Computed values

When AlF3 (Cmcm) is measured, a = 6.931, b = 12.002, c = 7.134 Å (diffraction, on the paper's own axes). According to DFT-PBE, aluminum fluoride (Cmcm, No. 63) has a lattice constant a of 7.051 Å, a lattice constant b of 12.21 Å and a lattice constant c of 7.283 Å. According to PBE+U, a (100)-oriented surface of TiVO$_{4}$ (Pmn2$_{1}$, No. 31) (3.7 Å film) has a net moment of 0.17 μB/atom. According to DFT-PBEsol, a (11$\bar{2}$0)-oriented surface of PtSeTe (P3m1, No. 156) (3.9 Å film) has a mean distance to the nearest neighbour of 2.503 Å, a distance between the film's outermost nuclei of 2.681 Å and a shortest distance between two atoms of 2.501 Å. According to MACE-MPA-0 (machine-learned potential), a neutral S vacancy (site 5 of 6) in Sn2S3Se (P3m1) (36-atom cell, from the pure elements) (remark: doubtful: it includes the strain energy of another functional's geometry) has a defect formation energy of 1.13 eV. At the PET-OMat-S (machine-learned potential) level, a neutral W vacancy (VW) (site 2 of 4) in W$_{4}$SSe$_{7}$ (Pm, No. 6) (24-atom cell, from the pure elements) (remark: doubtful: it includes the strain energy of another functional's geometry) shows a defect formation energy of 4.74 eV. According to DFT-PBEsol, As at the S position (AsS) (site 2 of 7) in Cd$_{5}$Zn$_{2}$S$_{7}$ (R3m, No. 160) (4.76% As) (remark: doubtful: the moment doesn't fit the electron count, so bands are partly filled on this k-mesh) has a calculated widest gap near the Fermi level of 0.611 eV and a calculated gap between filled and empty levels of 0.000 eV. According to WC, a (010)-oriented surface of PtNiGeSi (Pmn2$_{1}$, No. 31) (10.8 Å film) (remark: doubtful: it includes the strain energy of another functional's geometry) has a surface energy of 1.70 J/m2. According to DFT-r2SCAN, a sheet of WMoTe3Se has an energy of mixing from WMoTe4 and WMoSe4 as such sheets of -12.36 meV/atom. At the DFT-r2SCAN level, 1T-titanium disulfide (remark: doubtful: the average over energy may be far from the value at the Fermi level itself, and can even change the other way) shows a density of states within about 0.4 eV of the Fermi level of 0.114 states/eV per atom. At the DFT-PBE level, HfTiSbP (P63mc) shows a density of states within about 0.2 eV of the Fermi level of 0.284 states/eV per atom, a shear modulus (Hill average) of 69.96 GPa, a Young's modulus (Hill average) of 174.9 GPa, an elastic constant C11 of 178.7 GPa, an elastic constant C12 of 73.37 GPa and an elastic constant C13 of 88.57 GPa. According to DFT-r2SCAN, Li$_{2}$Zn$_{2}$SbP (P$\bar{4}$m2, No. 115) has a calculated band gap of 0.68 eV. At the DFT-r2SCAN level, potassium germanium iodide (R3m, No. 160) (remark: doubtful) shows a volume of 44.6 Å³/atom. According to DFT (LDA), Bi at the Te position (BiTe) (next to 6 Ge) in Ge$_{2}$SbAlTe$_{5}$ (P3m1, No. 156) (1 in 20) (remark: doubtful: it includes the strain energy of another functional's geometry) has a substitution energy of 0.87 eV. According to DFT-PBE, ScGa$_{3}$O$_{6}$ (R3, No. 146) has a bulk modulus of 186 GPa. At the RPBE level, Ti$_{2}$TaNbO$_{8}$ (Immm, No. 71) (remark: doubtful) shows a volume of 11.6 Å³/atom. According to DFT-PBE, a (111)-oriented surface of Cu3Au-type VPt$_{3}$ (4.5 Å film) has a density of states within about 0.2 eV of the Fermi level of 0.994 states/eV per atom, a spin polarisation near the Fermi level of 31.44 % and a largest spin moment on one atom of 0.526 μB.